Within DFT (PBEsol), tetragonal Al3Cu in P4/mmm, tetragonal is found to have a Debye characteristic temperature from elastic data of 503.6 K. In4AlBPAs5 in Cm was studied in PET-MAD-S 1.6 (machine-learned potential), where its Debye characteristic temperature from elastic data equals 289.1 K. Within DFT (PBEsol), Au in Fm-3m is found to have a Debye characteristic temperature from elastic data of 148.7 K. Experiment gives it a Debye temperature of 165 K (fcc). Sc3InAl2N6 in Cm was studied in DFT (PBEsol), where its Debye characteristic temperature from elastic data equals 792.3 K. Within CHGNet 0.3.0 (machine-learned potential), dhcp aluminum is found to have a Debye characteristic temperature from elastic data of 267.4 K. As measured, Al (phase not stated) has a Debye temperature of 418 K (1 to 20 K, calorimetric). cubic vanadium dioxide in Fm-3m, cubic was studied in vdW-DF-cx+U, where its Debye characteristic temperature from elastic data equals 742.9 K. Measurements on VO2 (semiconducting (low-temperature), P21/c) find a Debye temperature of 750 K (150 to 300 K, calorimetric, heat capacity). Within DFT-LDA, Ge2Si in P3m1 is found to have a Debye characteristic temperature from elastic data of 430.7 K. monoclinic ordered AlP0.25As0.75 in Pc, monoclinic was studied in GFN1-xTB (tight binding), where its Debye characteristic temperature from elastic data equals 353.6 K. Within r2SCAN meta-GGA, cubic Al2PtTi in Fm-3m, cubic is found to have a Debye characteristic temperature from elastic data of 400.3 K. Within DFT-LDA, tetragonal Al2NP in P-4m2, tetragonal is found to have a Debye characteristic temperature from elastic data of 663.9 K. Within optB88-vdW, ST12 germanium is found to have a Debye characteristic temperature from elastic data of 321.2 K. Measurements on Ge (Fd-3m) find a Debye temperature of 360 K (approximate value). Within MACE-MPA-0 (machine-learned potential), AgBi2 in P21/m is found to have a Debye characteristic temperature from elastic data of 106.4 K. CdZnTe2 in R3m was studied in PET-MAD-S 1.6 (machine-learned potential), where its Debye characteristic temperature from elastic data equals 189.9 K. trigonal CdZn2Mg3Se6 in P31m, trigonal was studied in PBEsol+U, where its Debye characteristic temperature from elastic data equals 229.9 K. Within DFT (PBE), tetragonal ordered Mg0.125Cd0.125Zn0.75S in P-42m, tetragonal is found to have a Debye characteristic temperature from elastic data of 326.1 K. Within DFT (PBEsol), trigonal Zn3Cd3S5Se in P3m1, trigonal is found to have a Debye characteristic temperature from elastic data of 258.0 K. alpha-titanium in P63/mmc, hexagonal was studied in SevenNet-0 (machine-learned potential), where its Debye characteristic temperature from elastic data equals 182.8 K. When it is measured, the Debye temperature is 420 K (compiled low-temperature limit). 2H-Si0.5Ge0.5 was studied in DFT-LDA, where its Debye characteristic temperature from elastic data equals 456.3 K. In2GaSb3 in Imm2 was studied in PET-OMat-S (machine-learned potential), where its Debye characteristic temperature from elastic data equals 193.5 K. Within DFT (PBEsol), orthorhombic GaScMgO4 in Imma, orthorhombic is found to have a Debye characteristic temperature from elastic data of 606.1 K. tetragonal AlGa2P3 in I-4m2, tetragonal (fixed Ga2AlAs3 cell) was studied in DFT-LDA, where its Debye characteristic temperature from elastic data equals 447.7 K. Within DFT (PBEsol), α-molybdenum diboride is found to have a Debye characteristic temperature from elastic data of 768.2 K. In the lab, MoB2 (phase not stated) shows a Debye temperature of 534 K (calorimetric, low-temperature heat capacity). cubic CoMn in Pm-3m, cubic was studied in DFT (PBEsol), where its Debye characteristic temperature from elastic data equals 548.0 K. Within DFT (PBE), CsCl-type ZnY is found to have a Debye characteristic temperature from elastic data of 284.2 K. In experiments on it, the Debye temperature is 307 K (from the elastic constants, on a single crystal). In4PAs2Sb in Cm was studied in DFT (PBEsol) (remark: doubtful), where its Debye characteristic temperature from elastic data equals 233.5 K. Within PET-OMAD-S (machine-learned potential), alpha-tungsten trioxide in P4/nmm, tetragonal is found to have a Debye characteristic temperature from elastic data of 509.8 K. Experimentally, WO3 (phase not stated) has a Debye temperature of 380 K (1 to 55 K, calorimetric, heat capacity). rhombohedral scandium aluminate in R3c, rhombohedral was studied in RPBE, where its Debye characteristic temperature from elastic data equals 765.4 K. CsMgBi in P4/nmm was studied in DFT (PBEsol), where its Debye characteristic temperature from elastic data equals 141.0 K. Within DFT (PBE), L12 FeNi3 in Pm-3m, cubic is found to have a Debye characteristic temperature from elastic data of 493.3 K. Measurements on FeNi3 (phase not stated) find a Debye temperature of 400 K (calorimetric, approximate value, specific heat). GeCS4 in I-4 was studied in DFT (PBEsol), where its Debye characteristic temperature from elastic data equals 350.9 K. Within PET-OMat-S (machine-learned potential), orthorhombic Pb2ScZr in Pmmm, orthorhombic is found to have a Debye characteristic temperature from elastic data of 133.1 K. Within GFN1-xTB (tight binding), orthorhombic ordered In0.8Ga0.2P0.8As0.2 in Imm2, orthorhombic is found to have a Debye characteristic temperature from elastic data of 258.5 K.